Simulation summary

DFT (r2SCAN) run on monoclinic Cr4OS5 [C2, no. 5] finished: mean atomic volume = 15.6 Å³/atom
DFT (r2SCAN) run on hexagonal cesium tantalum telluride CsTaTe3 [P6_3/mmc, no. 194] finished: mean atomic volume = 37.3 Å³/atom
DFT (r2SCAN) run on Ba2LaCuZrO7 [I4mm] finished: mean atomic volume = 14.5 Å³/atom
r2SCAN+rVV10 run on orthorhombic LiCsBrCl [Cmcm, no. 63] finished: mean atomic volume = 30.9 Å³/atom
r2SCAN+rVV10 run on monoclinic nickel zirconium sulfide NiZrS2 [C2/m, no. 12] finished: mean atomic volume = 16.9 Å³/atom
DFT (r2SCAN) run on orthorhombic Po2S3 [Pnma, no. 62] finished: mean atomic volume = 27.8 Å³/atom
r2SCAN+rVV10 run on tetragonal HfRb2OF4 [P4/mmm, no. 123] finished: mean atomic volume = 19.6 Å³/atom
r2SCAN+rVV10 run on monoclinic BiBaTeS2 [P2_1, no. 4] finished: mean atomic volume = 30.0 Å³/atom
DFT (r2SCAN) run on TiCoP [P-62m] finished: mean atomic volume = 12.1 Å³/atom
DFT (r2SCAN) run on cubic Pr-Mg-Pb compound PrMgPb6 [Fm-3m, no. 225] finished: mean atomic volume = 29.4 Å³/atom
DFT (r2SCAN) run on orthorhombic SrCs2BrCl3 [Pnma, no. 62] finished: mean atomic volume = 40.5 Å³/atom
DFT (r2SCAN) run on orthorhombic strontium zinc antimonide SrZnSb2 [Pnma, no. 62] finished: mean atomic volume = 28.2 Å³/atom; vs measured: volume = 28.08 Å³/atom (diffraction)
DFT-PBE run on rhombohedral InLi2IO6 [R3, no. 146] finished: mean atomic volume = 12.1 Å³/atom
DFT-PBE run on hexagonal zirconium nickel arsenide Zr2NiAs2 [P6_3/mmc, no. 194] finished: mean atomic volume = 17.7 Å³/atom
DFT (r2SCAN) run on tetragonal samarium ruthenium silicide SmRuSi [P4/nmm, no. 129] finished: mean atomic volume = 20.0 Å³/atom; vs measured: volume = 19.50 Å³/atom (diffraction)
HSE06+D3 run on LiMnP [P42/mmc] finished: mean atomic volume = 15.7 Å³/atom
DFT (r2SCAN) run on Nb2ReIr [Fm-3m] finished: mean atomic volume = 16.2 Å³/atom
hybrid DFT (HSE06) run on NaLiCu2Te2 [P4mm] finished: mean atomic volume = 21.6 Å³/atom
DFT (r2SCAN) run on tetragonal lithium zinc indium telluride LiZn2InTe4 [I-42m, no. 121] finished: mean atomic volume = 30.7 Å³/atom
r2SCAN+rVV10 run on monoclinic Bi3O4Cl [C2/c, no. 15] finished: mean atomic volume = 18.5 Å³/atom; vs measured: volume = 18.66 Å³/atom (293 K, diffraction)
r2SCAN+U run on LiMoF6 [P-1] finished: mean atomic volume = 12.8 Å³/atom
r2SCAN+U run on Mn2SnO6 [P42/mnm] finished: mean atomic volume = 10.2 Å³/atom
DFT-PBEsol run on NaRu2As2 [Pnma] finished: mean atomic volume = 19.8 Å³/atom
r2SCAN+rVV10 run on orthorhombic Na-Ag-Bi compound Na5AgBi2 [Pmmn, no. 59] finished: mean atomic volume = 28.2 Å³/atom
DFT-PBE run on tetragonal Ta-Ir-Cu compound Ta2Ir3Cu5 [P4/mmm, no. 123], ISPIN = 1 finished: mean atomic volume = 13.9 Å³/atom
DFT (r2SCAN) run on trigonal CaSiN2 [P3_121, no. 152] finished: mean atomic volume = 12.2 Å³/atom; vs measured: CaSiN2 (Pbca): volume = 12.11 Å³/atom (150 K, diffraction)
DFT-PBE run on orthorhombic potassium manganese sulfide K3MnS4 [Fmm2, no. 42] finished: mean atomic volume = 28.7 Å³/atom
HSEsol run on rhombohedral cesium barium bromide CsBaBr3 [R3c, no. 161] finished: mean atomic volume = 45.5 Å³/atom
DFT (r2SCAN) run on triclinic sodium iron sulfide Na3Fe2S4 [P-1, no. 2] finished: mean atomic volume = 22.1 Å³/atom; vs measured: Na3Fe2S4 (Pnma): volume = 21.00 Å³/atom (diffraction)
DFT (r2SCAN) run on NaSbS2 [C2] finished: mean atomic volume = 24.1 Å³/atom; vs measured: NaSbS2 (P-1): volume = 23.95 Å³/atom (diffraction)
DFT (r2SCAN) run on hexagonal cesium zinc antimonide CsZnSb [P6_3/mmc, no. 194] finished: mean atomic volume = 36.6 Å³/atom
DFT (r2SCAN) run on tetragonal yttrium aluminum carbide YAlC [P4/nmm, no. 129] finished: mean atomic volume = 16.8 Å³/atom